First-principles data

Calculations on orthorhombic perovskite BaTiO$_3$ (shear strain of +5.4% between the [001] and [010] directions) with DFT-PBEsol yield a mean electron effective mass of 0.59 m_e. In the lab, unstrained BaTiO3 (P4mm) shows an electron mass of 6.5 m_e.
Calculations on LaF$_3$ (space group P6$_3$/mmc) with DFT-PBEsol yield a formation energy of -4.2 eV/atom. Experiment gives LaF3 (P-3c1) a formation enthalpy of -1700 kJ/mol.
With DFT-HSE06, we obtain for KMn$_2$F$_7$ (space group Cmmm) (remark: doubtful) a theoretical band gap of 2.6 eV.
Calculations on BaRa$_2$In$_3$Si$_3$H$_3$ (space group R3) with DFT-r2SCAN yield an elastic constant C13 of 21.41 GPa, an elastic constant C33 of 57.72 GPa, an elastic constant C44 of 34.40 GPa, a Poisson's ratio (Hill average) of 0.201, a longitudinal speed of sound in a polycrystal of 3.906 km/s and a transverse speed of sound in a polycrystal of 2.388 km/s.
With DFT-r2SCAN, we obtain for RhNi$_2$Cu$_2$Al$_5$ (space group P4mm) a lattice constant a of 2.940 Å, a lattice constant c of 14.47 Å, a density of 6.403 g/cm³, a mean distance to the nearest neighbour of 2.514 Å, a shortest distance from Ni to its first shell of neighbours of 2.468 Å and a longest distance from Ni to its first shell of neighbours of 2.940 Å.
Calculations on Ga$_4$SiC$_4$ (space group P6$_3$mc) (at the lattice parameters of Al$_4$SiC$_4$) with DFT-HSE06 yield a theoretical smallest direct gap of 3.199 eV.
Calculations on Y$_6$PbGe$_3$Si$_4$ (space group P1) (-4.5% (001) biaxial strain, out-of-plane dimension fixed) with mBEEF yield a density of states within about 0.4 eV of the Fermi level of 0.381 states/eV per atom.
Calculations on B$_2$AsP (space group P$\bar{4}$m2) with GFN1-xTB (tight binding) yield a hole mass (harmonic mean over directions) of 0.217 m_e, a shear modulus (Hill average) of 131.8 GPa, a Young's modulus (Hill average) of 310.2 GPa, an elastic constant C11 of 352.3 GPa and an elastic constant C12 of 37.58 GPa.
Calculations on MgZn5S6 (space group C222) with DFT-r2SCAN yield a longest distance from Mg to its first shell of neighbours of 2.421 Å.
With DFT-HSE06, we obtain for WIr$_2$Co (space group Ama2) (remark: doubtful) an energy relative to the Amm2 structure of 7.26 meV/atom.
With mBEEF, we obtain for Ta$_2$AgCo$_3$Ni$_2$ (space group Cmmm) a density of states within about 0.2 eV of the Fermi level of 0.332 states/eV per atom.
Calculations on SbGaCl6 (space group C2) with rev-vdW-DF2 yield a volume of 26 Å³/atom. Experiment gives SbGaCl6 (P21/c) a volume of 29.48 Å³/atom (diffraction).
With DFT-PBEsol, we obtain for SrTiO$_3$ (space group I4/m) a hole mass (harmonic mean over directions) of 2.234 m_e.
Calculations on Na$_3$ClI$_2$ (space group Imm2) with evGW@r²SCAN yield a theoretical band gap of 7.1 eV.
Calculations on MgTaPtAu (space group I$\bar{4}$m2) with DFT-PBEsol (remark: doubtful) yield an energy relative to the P4mm order of 10.36 meV/atom.
Calculations on AgAlOSe (space group P4/nmm) with DFT-HSE06 yield a density of states within about 0.2 eV of the Fermi level of 0.068 states/eV per atom.
With DFT-HSE06, we obtain for Cs$_2$CuAuCl$_2$Br$_4$ (space group I4/mmm) (ε_[100] = -3%, uniaxial) a theoretical band gap of 1.2 eV.
Calculations on Cd$_2$PtSn (space group Cmc2$_1$) with MACE-MPA-0 (machine-learned potential) (remark: without LO-TO splitting) yield a highest zone-center phonon frequency of 139 cm-1.
With DFT-PBEsol, we obtain for a freestanding sheet of WS$_2$ (biaxial in-plane strain ε = +1%) (remark: without LO-TO splitting) a highest zone-center phonon frequency of 433 cm-1.
Calculations on Sc$_4$RuPd$_2$Zn (space group R$\bar{3}$m) with mBEEF yield a theoretical band gap of 0.0 eV.
Calculations on Co$_5$Ni$_4$ (space group I4/mmm) (shear strain of +0.75% between the [001] and [110] directions) with DFT-PBEsol yield a mean distance to the nearest neighbour of 2.432 Å, a shortest distance from Ni to its first shell of neighbours of 2.432 Å and a longest distance from Ni to its first shell of neighbours of 2.469 Å.
With DFT-PBEsol, we obtain for Fe$_4$Co$_3$ (space group I4/mmm) a volume of 11 Å³/atom.
With DFT-r2SCAN, we obtain for BaMoS$_3$ (space group Pm$\bar{3}$m) a formation energy of -1.3 eV/atom.
Calculations on Ba3CdO4 (space group Amm2) with SevenNet-0 (machine-learned potential) yield a lowest optical phonon at the zone centre (negative if imaginary) of -182.7 cm⁻¹.
Calculations on ScTaPt$_4$Ga$_2$ (space group P$\bar{6}$m2) (external pressure of 3 GPa) with DFT-r2SCAN yield a lattice constant a of 4.228 Å, a lattice constant c of 8.469 Å, a density of 14.51 g/cm³, a mean distance to the nearest neighbour of 2.607 Å, a shortest distance from Pt to its first shell of neighbours of 2.516 Å and a longest distance from Pt to its first shell of neighbours of 2.915 Å.
With DFT-PBEsol, we obtain for Ir$_2$Ga$_2$Sn (space group P$\bar{3}$m1) a bulk modulus of 162 GPa.
With DFT-PBEsol, we obtain for CuMoSe$_4$ (space group P$\bar{1}$) a formation energy of -0.2 eV/atom.
With LDA (VWN), we obtain for ScNbMnFe (space group P4$_2$/mmc) (+4.5% (001) biaxial strain, out-of-plane dimension fixed) a density of states within about 0.2 eV of the Fermi level of 1.050 states/eV per atom, a spin polarisation near the Fermi level of -44.49 % and a largest spin moment on one atom of 0.489 μB.
With HSE12s, we obtain for B$_5$N$_4$Sb (space group Imm2) a theoretical band gap of 0.0 eV.
Calculations on Ca$_6$SbP$_5$ (space group P31m) with GAM yield a hole mass (harmonic mean over directions) of 0.519 m_e.
Calculations on Pt6Al8Si (space group R-3) with PET-MAD-S 1.6 (machine-learned potential) yield a formation energy of -1.0 eV/atom.
With DFT-PBEsol, we obtain for Cu2CdO4 (space group I41/a) a volume of 11 Å³/atom.